DFT results

In the lab, MgSiN2 (Pna21) shows a smallest direct gap of 6.35 eV (film, optical transmittance). We ran hybrid DFT (HSE06) on orthorhombic MgSiN2 (Pna21) (+2.4% uniaxial strain along [100], other dimensions held) and found that its computed lowest direct band-gap energy E_dir is 5.743 eV.
We ran r2SCAN+D3(BJ) on Lu2PbI2 (#166) and found that its computed lowest direct band-gap energy E_dir is 0.928 eV.
We ran r2SCAN+rVV10 on AgTlTe (#62) (biaxially strained by -0.8% in the (001) plane) and found that its computed lowest direct band-gap energy E_dir is 0.953 eV.
When H4GeNCl3 (#146) (at 1 GPa) is calculated with rVV10 (remark: doubtful: it relaxed to a cell whose proportions differ from the given one's by over 8%), the computed lowest direct band-gap energy E_dir is 1.685 eV.
We ran PBEsol+D3(BJ) on Na2CdPbO4 (I-42m) and found that its computed lowest direct band-gap energy E_dir is 0.855 eV.
We ran DFT (r2SCAN) on Ba2LaNbO6 (#87) (ε_[100] = +0.8%, uniaxial) and found that its computed lowest direct band-gap energy E_dir is 3.692 eV.
We ran HLE17 on ZnAs (#61) (at 16 GPa) (remark: doubtful) and found that its computed lowest direct band-gap energy E_dir is 1.513 eV.
When LiInAs (#164) is calculated with B1WC, the computed lowest direct band-gap energy E_dir is 0.635 eV.
We ran DFT (r2SCAN) on SrLa2Se4 (#227) and found that its computed lowest direct band-gap energy E_dir is 2.779 eV.
We ran M06-SX on ordered GaP0.8Sb0.2 (#44) and found that its computed lowest direct band-gap energy E_dir is 1.452 eV.
We ran hybrid DFT (HSE06) on SrLa2ZrO6 (R3) and found that its computed lowest direct band-gap energy E_dir is 6.049 eV and its reciprocal of the direction-averaged inverse hole effective mass is 2.040 m0.
When Ga2Te3 (P21/m) is calculated with B3PW91, the computed lowest direct band-gap energy E_dir is 0.938 eV.